DFT results

Al4TeSeS2 [P3m1] was studied in PBE+D3(BJ), where its density equals 3.236 g/cm³, its mean distance to the nearest neighbour equals 2.438 Å, its lattice constant a equals 3.725 Å, its lattice constant c equals 16.17 Å and its mean distance from the Al site to its 4 nearest neighbours equals 2.472 Å.
Within PBE, potassium hexachlorohafnate(IV) (K$_2$HfCl$_6$) [Fm$\bar{3}$m] is found to have a Poisson's ratio (Hill average) of 0.286, a longitudinal speed of sound in a polycrystal of 2.564 km/s, a transverse speed of sound in a polycrystal of 1.404 km/s and an elastic Debye temperature of 150.6 K.
Within PBE+D3(BJ), a two-dimensional (2D) nanosheet of SnSSe is found to have a calculated smallest direct gap of 0.962 eV.
Within GFN1-xTB (tight binding), In4SbP3 [P-43m] is found to have a volume of 28 Å³/atom.
CuScO2 [R3m] (on the lattice of CuGaO2) was studied in HSE06, where its calculated smallest direct gap equals 1.128 eV. When unstrained CuScO2 (3-layer polytype, R-3m) is measured, the optical gap is 3.88 eV (powder, UV-vis absorption spectra).
Within r2SCAN, MnNbF$_7$ [P2$_1$/m] is found to have a largest spin moment on one atom of 4.640 μB.
Within PBE, Pb$_2$AsNbO$_6$ [Amm2] is found to have a mean electron effective mass of 0.54 m_e.
HfPdTe4 [P-3m1] was studied in r2SCAN+rVV10, where its density of states within about 0.2 eV of the Fermi level equals 0.266 states/eV per atom.
Within PBE, ordered AlAs$_{0.25}$P$_{0.75}$ [P$\bar{4}$3m] is found to have a mean electron effective mass of 0.30 m_e.
Mo$_3$IrCuAl$_3$ [P3m1] was studied in r2SCAN (remark: doubtful: it includes the strain energy of another functional's geometry), where its formation energy equals -0.1 eV/atom.
InTe$_2$ [P$\bar{3}$m1] (-2% biaxial strain in the (001) plane) was studied in r2SCAN, where its density of states within about 0.2 eV of the Fermi level equals 0.566 states/eV per atom.
Li$_6$Hf$_2$O$_7$ [C2/c] (+3% biaxial strain in the (001) plane) was studied in HSE06@PBE, where its calculated band gap equals 5.8 eV.
Within rev-vdW-DF2, W3O5Se4 [Amm2] is found to have a volume of 22 Å³/atom.
AlB2-type yttrium diboride (+1% biaxial strain in the (0001) plane) was studied in PBE, where its volume equals 12 Å³/atom. As measured, unstrained YB2 (P6/mmm) has a volume of 11.98 Å³/atom (diffraction).
Pt$_3$NiGe$_2$Si$_2$ [Pm] (+3% biaxial strain in the (100) plane) was studied in r2SCAN, where its density of states within about 0.2 eV of the Fermi level equals 0.364 states/eV per atom, its energy relative to the unstrained cell equals 15.18 meV/atom and its mean in-plane stress, positive in tension equals 4.852 GPa.
Within PET-MAD-S 1.6 (machine-learned potential), KH3F4 [R-3c] (+4.5% uniaxial strain along [1-100]) (remark: doubtful: it relaxed to a cell whose proportions differ from the given one's by over 8%) is found to have an energy relative to the unstrained cell of 2.757 meV/atom and a uniaxial stress, positive in tension of 1.734 GPa.
Within PBEsol+SOC, Pt$_3$Au [Pm$\bar{3}$m] is found to have a calculated band gap of 0.0 eV.
Within r2SCAN, La$_2$RuAlO$_6$ [P4/mmm] is found to have a density of states within about 0.2 eV of the Fermi level of 0.254 states/eV per atom.
Within PBEsol, Sc$_2$In$_3$GaN$_6$ [Cm] is found to have a volume of 12 Å³/atom.
Within r2SCAN, galena (lead sulphide) [Fm$\bar{3}$m] is found to have a volume of 27 Å³/atom. In the lab, PbS (Fm-3m) shows a volume of 25.98 Å³/atom (200 K, diffraction).
ordered Mg$_{0.5}$Zn$_{0.5}$O [R3m] (-1.6% biaxial strain in the (0001) plane) was studied in PBEsol, where its lowest optical phonon at the zone centre (negative if imaginary) equals 109.3 cm⁻¹ and its mean electronic relative permittivity equals 3.827.
Within MACE-MPA-0 (machine-learned potential), CuZnTi$_2$O$_6$ [R3] is found to have a volume of 11 Å³/atom.
HfSnI$_8$ [P2] was studied in PBE+D3(BJ), where its formation energy equals -1.0 eV/atom.
HfCrN$_2$ [P4/mmm] (on the lattice of TiCrN2) was studied in r2SCAN, where its density of states within about 0.2 eV of the Fermi level equals 0.252 states/eV per atom, its mean Fermi velocity equals 7.445 10⁵ m/s, its spin polarisation near the Fermi level equals -6.74 % and its largest spin moment on one atom equals 2.526 μB.
Within PBEsol, Ca$_2$Cd$_2$O$_3$S [P4/mmm] (remark: doubtful) is found to have a density of states within about 0.2 eV of the Fermi level of 0.015 states/eV per atom.
wurtzite-derived magnesium germanium nitride (-2.25% biaxial strain in the (001) plane) was studied in PET-OMAD-S (machine-learned potential), where its volume equals 11 Å³/atom.
Within r2SCAN, Al$_2$BN$_3$ [P6$_3$mc] is found to have a mean electron effective mass of 0.49 m_e.
ScHO$_2$ [Cmc2$_1$] (at 6 GPa) was studied in rev-vdW-DF2, where its volume equals 10 Å³/atom.
Within GFN1-xTB (tight binding), anatase TiO2 [I41/amd] (-1.2% biaxial strain in the (001) plane) is found to have an energy relative to the unstrained cell of 2.005 meV/atom and a mean in-plane stress, positive in tension of -2.615 GPa.
lanthanum(III) oxide (La$_2$O$_3$) [P6/mmm] was studied in PBEsol, where its energy relative to the Ia-3 structure equals 245.0 meV/atom.
Within PBEsol, Ag5CuSn2 [Pm] (remark: doubtful: the k-mesh, or the interpolation on it, may be too coarse) is found to have a density of states within about 0.2 eV of the Fermi level of 0.256 states/eV per atom.
rhombohedral barium titanium oxide (-2% uniaxial strain along [0001]) was studied in PBE, where its energy relative to the unstrained cell equals 3.718 meV/atom and its uniaxial stress, positive in tension equals -4.246 GPa.